Simulation summary

We ran r2SCAN on layered perovskite LiLaTiO₄ and found that its average volume per atom is 12 A^3/atom. Experimentally, it has a volume of 12.28 Å³/atom (diffraction).

We ran DD-RSH-CAM with spin-orbit coupling on Rb2H2TeSe (C2/m) and found that its calculated electronic band gap is 4.2 eV.

We ran r2SCAN+rVV10 on KAu₄In₄ (#137) and found that its calculated electronic band gap is 0.0 eV.

We ran r2SCAN on BaPo(BO₃)₂ (#148) and found that its electronic contribution to the dielectric constant from r2SCAN is 3.60.